{"formula": "RePd5", "sg": "Cmmm, orthorhombic", "case": "ε_biax = +1.2% in the (001) plane", "xc": "r2SCAN+SOC", "volume [Å³/atom]": 15}
{"formula": "Rb2MoOCl5", "sg": "I4mm, tetragonal", "xc": "PET-OMat-S (machine-learned potential)", "volume [Å³/atom]": 30}
{"formula": "WNi5PtCu5", "sg": "Cm", "case": "at 5 GPa", "xc": "r²SCAN", "volume [Å³/atom]": 11}
{"formula": "GeSi6C", "sg": "R3m, rhombohedral", "xc": "PBEsol", "volume [Å³/atom]": 18}
{"formula": "LaPt5", "sg": "R3m, rhombohedral", "xc": "PBEsol", "volume [Å³/atom]": 18, "measured": "LaPt5 (P6/mmm): volume 18.42 Å³/atom (diffraction)"}
{"formula": "ZnZrO3", "sg": "R3c", "xc": "PET-OMat-S (machine-learned potential)", "volume [Å³/atom]": 12}
{"formula": "SrCaCu4O6", "sg": "P21/m, monoclinic", "xc": "SevenNet-l3i5 (machine-learned potential)", "volume [Å³/atom]": 14}
{"formula": "ScRhSnAl4", "sg": "P4/mmm, tetragonal", "xc": "PET-OMat-S (machine-learned potential)", "volume [Å³/atom]": 18}
{"formula": "Ta3Ag", "sg": "Cmmm, orthorhombic", "case": "at p = 8 GPa", "xc": "EAM (force field)", "remark": "doubtful: it relaxed to a cell whose proportions differ from the given one's by over 8%", "volume [Å³/atom]": 17}
{"formula": "WPd8", "sg": "I4/mmm", "xc": "MACE-MPA-0 (machine-learned potential)", "volume [Å³/atom]": 15}
{"formula": "C7H6ClN3O4S2", "sg": "P1, triclinic", "case": "ε_biax = +1.5% in the (001) plane", "xc": "rVV10", "volume [Å³/atom]": 12, "measured": "unstrained C7H6ClN3O4S2 (P1): volume 11.34 Å³/atom (130 K, diffraction)"}
{"formula": "Ca2Au2Cu3", "sg": "C2/m, monoclinic", "case": "uniaxially strained by -1.2% along [001]", "xc": "SevenNet-0 (machine-learned potential)", "volume [Å³/atom]": 19}
{"formula": "KCaNb2O6", "sg": "Cmmm", "xc": "GAM", "volume [Å³/atom]": 13}
{"formula": "Al3SiCP2N", "sg": "Pm", "case": "Pm order with 62% unlike pairs", "xc": "HSE06", "volume [Å³/atom]": 15}
{"formula": "MnCo4Ga3", "sg": "P4/mmm, tetragonal", "xc": "SOGGA11", "volume [Å³/atom]": 13}
{"formula": "C36H30Te6", "sg": "P-1, triclinic", "xc": "rVV10", "volume [Å³/atom]": 12}
{"formula": "Cr2AgCu", "sg": "P4/mmm, tetragonal", "xc": "PET-OMat-S (machine-learned potential)", "volume [Å³/atom]": 13}
{"formula": "SnAu2GeP4", "sg": "I-42m", "xc": "r²SCAN", "volume [Å³/atom]": 22}
{"formula": "C10H6Br2N4", "sg": "P-1, triclinic", "xc": "r2SCAN+D4", "volume [Å³/atom]": 12}
{"formula": "BaCuSb", "sg": "P63/mmc", "xc": "PBEsol", "volume [Å³/atom]": 28}
{"formula": "C16H30Si2", "sg": "P-1, triclinic", "case": "at p = 1 GPa", "xc": "r2SCAN+D3(BJ)", "volume [Å³/atom]": 8, "measured": "C16H30Si2 (P-1) at ambient pressure: volume 9.78 Å³/atom (178 K, diffraction)"}
{"formula": "Ga3Al5Sb7As", "sg": "R3m, rhombohedral", "xc": "PBEsol", "volume [Å³/atom]": 28}
{"formula": "ScZrFeGe2", "sg": "C2/m, monoclinic", "xc": "HSE06", "volume [Å³/atom]": 17}
{"formula": "Mn4PtPd2Ni3", "sg": "P4mm, tetragonal", "xc": "HSE06", "remark": "doubtful: it relaxed to a cell whose proportions differ from the given one's by over 8%", "volume [Å³/atom]": 14}
{"formula": "BiSbO4", "sg": "Cmmm", "xc": "SCAN", "volume [Å³/atom]": 14, "measured": "BiSbO4 (C2/c): volume 12.86 Å³/atom (293 K, diffraction)"}
{"formula": "Fe9Al2Pt", "sg": "P-3m1, trigonal", "xc": "PBEsol", "volume [Å³/atom]": 12}
{"formula": "TiNbAl6", "sg": "Cmme", "case": "at 6 GPa", "xc": "MACE-MPA-0 (machine-learned potential)", "volume [Å³/atom]": 15}
{"formula": "MnFeB8", "sg": "P2/m, monoclinic", "xc": "r²SCAN", "volume [Å³/atom]": 7}
{"formula": "NbW3Ni4Ge4", "sg": "Pm, monoclinic", "case": "ε_biax = +1.5% in the (001) plane", "xc": "r²SCAN", "volume [Å³/atom]": 14}
{"formula": "Ti4NiAl5", "sg": "P4/mmm, tetragonal", "xc": "PBEsol", "volume [Å³/atom]": 15}
{"formula": "GeBi6Te10", "sg": "R-3m, rhombohedral", "case": "ε_biax = -3.6% in the (0001) plane", "xc": "r2SCAN+D3(BJ)", "volume [Å³/atom]": 33}
{"formula": "MgZnSiAl2", "sg": "I4mm, tetragonal", "case": "uniaxially strained by +1% along [110]", "xc": "PBEsol", "volume [Å³/atom]": 18}